{"formula": "PbPdF4", "sg": "I4/mcm", "xc": "HSE06 hybrid DFT", "theoretical lowest direct bandgap [eV]": 3.40, "D_calc [g/cm^3]": 6.77, "formation energy with respect to competing phases [meV per atom]": -16, "experimental value": "density = 6.92 g/cm³ (KBrF4 type, X-ray)"}
{"formula": "Eu₂SnS₄ (europium tin sulfide)", "sg": "Ama2", "xc": "DFT (PBE)", "volume [Å³/atom]": 26.4, "experimental value": "Eu2SnS4 (Pnma): volume = 26.41 Å³/atom (diffraction)"}
{"formula": "YNi4Ga", "sg": "Cmmm", "xc": "r2SCAN meta-GGA", "volume [Å³/atom]": 13.8}
{"formula": "Ho2OsGa6", "sg": "Fm-3m", "xc": "r2SCAN meta-GGA", "remark": "4f moments left out", "magnetic moment per atom [μ_B/atom]": 0.00}